{"formula": "cubic OsTcV2", "sg": "#225", "xc": "r2SCAN", "theoretical density [g/cm3]": 11.93, "signed distance to the hull of all other phases (positive above) [meV/atom]": -15, "cohesive energy of the solid [eV/atom]": 6.35, "N(E_F) [per eV per atom]": 0.76}
{"formula": "rutile GeO2", "sg": "P42/mnm", "xc": "r2SCAN", "remark": "without LO-TO splitting", "highest phonon wavenumber at q = 0 (without LO–TO splitting) [cm-1]": 855, "experiment": "highest zone-centre phonon = 870 cm⁻¹ (rutile, single crystal, B2g, Raman)"}
{"formula": "FeZrSe", "sg": "F-43m", "xc": "r2SCAN", "volume [Å3/atom]": 16.3}
{"formula": "cubic CdPtZr6", "sg": "#200", "xc": "r2SCAN", "total magnetic moment per atom [μB per atom]": 0.00}
{"formula": "ThMn2Fe3", "sg": "P6mm", "xc": "r2SCAN", "E_form [eV/atom]": 0.06}
{"formula": "hexagonal GaCaSi", "sg": "#187", "xc": "r2SCAN+rVV10", "signed distance to the hull of all other phases (positive above) [meV/atom]": 5}
{"formula": "tetragonal CdMg5As", "sg": "#123", "xc": "r2SCAN+rVV10", "hyperbolic bandwidth [eV]": 0.00, "CIELAB chroma": 2, "lightness in CIE L*a*b* colour space": 83, "color coordinate a*": -2, "CIELAB b*": -1, "lowest plasma energy E_p over electric-field directions [eV]": 5.42}
{"formula": "orthorhombic Sn2Ac", "sg": "#63", "xc": "PBE", "E_form [eV/atom]": -0.56}
{"formula": "orthorhombic Ga8P6Se2S", "sg": "#20", "xc": "a calculation of effective masses (r2SCAN on HSE06's structure, without spin-orbit coupling)", "mean hole effective mass m_h* [m_0]": 0.79, "hole effective mass in the lightest direction [m_0]": 0.73, "largest principal effective mass of holes [m_0]": 0.90, "m*_DOS,h [m_0]": 1.64, "vertical energy spacing from the valence band edge to the next band below [eV]": 0.01, "minimum VB1–VB2 splitting over states near the VBM [eV]": 0.00}
{"formula": "Os2Be", "sg": "I4/mmm", "xc": "PBEsol", "total magnetic moment per atom [μB per atom]": 0.00}
{"formula": "monoclinic Sc4TbS5", "sg": "#12", "xc": "r2SCAN", "E_form [eV/atom]": -2.13}
{"formula": "orthorhombic BiTeBr", "sg": "#62", "xc": "HSE06", "calculated min. direct gap [eV]": 1.71, "experiment": "BiTeBr (P3m1): smallest direct gap = 0.59 eV (absorption edge)"}
{"formula": "rhombohedral Ru2MoTiAs2", "sg": "#160", "xc": "HSE06", "calculated band gap E_g [eV]": 0.72}
{"formula": "tetragonal ZnMnBa2Sb2F2", "sg": "#115", "xc": "r2SCAN", "electron effective mass m* [m_0]": 0.34}
{"formula": "orthorhombic TiLi2O3", "sg": "#36", "case": "temperature: 300", "xc": "r2SCAN", "four-phonon contribution to the total scattering rate of heat-carrying phonons at 300 K (BTE, r2SCAN) [%]": 6, "phonon mean free path at which the normalized cumulative κ_L reaches 0.5 (BTE with r2SCAN, T = 300 K) [nm]": 30.6}
{"formula": "chalcopyrite InCuS2", "case": "temperature: 300", "xc": "self-consistent phonons (a learned potential corrected by r2SCAN, on DFT's structure as the potential relaxed it when warm)", "lowest static mode wavenumber in the superlattice at 300 K from SCPH using an r2SCAN-corrected machine-learned force field [cm-1]": 34, "lowest cell-doubling ω_static (SCPH, 300 K, r2SCAN-corrected MLP) [cm-1]": 50, "static-limit frequency of the softest q = 0 optical phonon at 300 K from SCPH with a machine-learned force field corrected to r²SCAN [cm-1]": 67, "lowest optical ω_static(Γ), if polar (SCPH, 300 K, r2SCAN-corrected MLP) [cm-1]": 67, "σ^A (300 K, SCPH, r²SCAN-corrected ML potential)": 0.28, "equilibrium volume at 300 K (SCPH, r2SCAN-corrected MLIP) [Å3/atom]": 21.42, "experiment": "volume = 21.04 Å³/atom (diffraction)"}